{"formula": "TiTaFeCo intermetallic", "sg": "F-43m", "xc": "MACE-MPA-0 (machine-learned potential)", "longitudinal sound velocity v_l (polycrystalline) [km/s]": 4.943, "aggregate shear-wave velocity V_S [km/s]": 2.265, "θ_D^el [K]": 316.6}
{"formula": "IrAsTe", "sg": "P21/c", "xc": "DFT (PBEsol)", "average volume per atom [Å³/atom]": 20.3}
{"formula": "Cu2SiS3(100) surface", "sg": "Cmc21", "case": "16.2 Å film", "experiment": "bulk Cu2SiS3 (phase not stated): band gap 2.56 eV", "xc": "hybrid DFT (HSE06)", "calculated E_gap [eV]": 2.70}
{"formula": "HfSe3 (hafnium selenide)", "sg": "P21/m", "experiment": "a = 5.379 Å (295 K, powder X-ray diffraction, on the paper's own axes)", "xc": "HSE06+D3", "a-axis length [Å]": 5.367, "unit-cell edge length b [Å]": 3.709, "c-axis length [Å]": 9.606, "mass per unit volume [g/cc]": 7.273, "mean NN distance [Å]": 2.518, "avg. distance from Hf to its 8 NNs [Å]": 2.746}
{"formula": "Zr3GeO8", "sg": "Fmm2", "case": "bromine-on-oxygen substitution (4-fold site), 1 in 16", "xc": "DFT (r2SCAN)", "substitution energy [eV]": 6.76}
{"formula": "FrOsF6 (francium osmium fluoride)", "sg": "R-3", "case": "(11-20) surface plane, 12.1 Å film", "xc": "hybrid DFT (HSE06)", "maximum local spin moment [Bohr magnetons]": 1.741}
{"formula": "Ti3SnO8 (titanium tin oxide)", "sg": "Immm", "xc": "rigid-ion Morse (force field)", "mixing enthalpy with respect to P42/mnm SnO2 and P42/mnm TiO2 [meV per atom]": 6.838}
{"formula": "BaCo2P4 (barium cobalt phosphide)", "sg": "I4/mmm", "case": "iron-on-cobalt substitution, 1 in 8", "xc": "OFR2", "density of states within about 0.4 eV of the Fermi energy [states/eV per atom]": 0.612}
{"formula": "Ga4Se3Te3", "sg": "Cm", "case": "neutral Ga-on-Te antisite (site 2 of 3), 30-atom cell", "xc": "DFT (r2SCAN)", "remark": "doubtful", "net magnetic moment of the simulation cell (spin only) [Bohr magnetons]": 0.332, "maximum local spin moment [Bohr magnetons]": 0.036}
{"formula": "PtAl4Si", "sg": "R-3m", "xc": "DFT (r2SCAN)", "density of states within about 0.2 eV of the Fermi energy [states/eV per atom]": 0.286}
{"formula": "Ti3Cu4Ge2 (titanium copper germanide)", "sg": "P-62m", "case": "(10-10) surface plane, 10.6 Å film", "xc": "HISS", "work function Φ [eV]": 3.63}
{"formula": "SiO2(001) surface", "sg": "P21/c", "case": "4.1 Å film", "experiment": "bulk SiO2 (quartz, P3121): band gap 9.0 eV (approximate)", "xc": "DFT (r2SCAN)", "calculated E_gap [eV]": 6.41}